DFT results

formula & symmetry & case & functional & theoretical minimum direct band gap [eV] & expt. \\
\hline
Ge2SeS & Pmc21 & +2.4% biaxial strain in the (001) plane & GW (G0W0@PBEsol) & 1.626 & unstrained Ge2SeS (alloy, Pnma): smallest direct gap 1.38 eV (polarised absorption and photoreflectance) \\
Al$_7$As$_3$PSb$_3$ & P1, no. 1 & - & DFT-r2SCAN & 2.008 & - \\
ZnSiN2 & P3m1 & - & GW (G0W0@PBE) & 1.741 & - \\
LaYAl2O6 & I-42m & -0.8% uniaxial strain along [100] & DFT-HSE06 & 5.149 & - \\
cubic hafnia & - & - & revPBE & 3.806 & HfO2 (phase not stated): smallest direct gap 5.9 eV \\
Mg$_5$ZnO$_6$ & P2/m, no. 10 & -3.6% strain applied along the [001] axis & HSE06@PBE & 5.467 & - \\
YScInN$_3$ & P3m1, no. 156 & - & DFT-HSE06 & 2.515 & - \\
MnCr2O4 & I41md & - & DFT (LDA) & 0.889 & MnCr2O4 (Fd-3m): band gap 2.5 eV (single crystal, 10 K, optical conductivity onset from reflectivity) \\
ordered Ga$_{0.5}$Al$_{0.5}$N & P3m1, no. 156 & biaxially strained by -2% in the (0001) plane & HSE06@PBE & 4.301 & - \\
ScIn$_3$O$_6$ & R3, no. 146 & - & RPBE & 2.597 & - \\
lutetium niobate & P$\bar{4}$m2, no. 115 & using the ScNbO$_4$ cell parameters & DFT-HSE06 & 3.552 & - \\
GeZrO$_3$ & Amm2, no. 38 & - & HSE06@PBE & 4.197 & - \\